Computed values

| Formula | Space group | System | Theory | Remark | Result | experiment |
|---|---|---|---|---|---|---|
| InB3N3As | No. 25 | - | revPBE+D3(BJ) | - | calculated minimum direct energy gap 0.537 eV | - |
| LiI | No. 225 | at a pressure of 3 GPa | PBE | without LO-TO splitting | top zone-centre optical mode 191 cm^-1 | LiI (Fm-3m): highest zone-centre phonon = 144 cm⁻¹ (film, far-infrared transmission) |
| SnWO5 | Pmn21 | - | HSE06@PBE | - | calculated energy band gap 2.53 eV | - |
| CdS | P63/mmc | +3% biaxial strain in the (11-20) plane | GW (G0W0@PBE) | - | calculated minimum direct energy gap 0.838 eV | unstrained CdS (hexagonal, P63mc): band gap = 2.42 eV |
| TaNbS5 | No. 107 | - | r2SCAN | - | average volume per atom 34.1 A^3/atom | - |
| MgSiP2 | No. 33 | same cell size and shape as MgSiAs2 | PBEsol | - | static dielectric constant ε_0 12.5 | - |
| SnMoS2Se2 | P3m1 | - | PBE+D3(BJ) | - | near-Fermi-level density of states (DOS, window half-width ≈ 0.2 eV) 0.257 states/eV per atom | - |
| Bi2Te3 | - | sheet | HSE06@PBE | - | calculated energy band gap 1.44 eV | - |
| ordered In0.25Sc0.75N | No. 187 | - | r2SCAN+D3(BJ) | - | hole effective mass m_h* harmonically averaged over directions 0.340 m₀ | - |
| SbP4TaO10 | No. 7 | - | PBE | - | average volume per atom 15.4 A^3/atom | - |
| MgZnHfSnO6 | R3 | - | WC | - | calculated energy band gap 3.11 eV | - |
| SnGaGe2 | Pmm2 | - | PBEsol | - | calculated energy band gap 0.00 eV | - |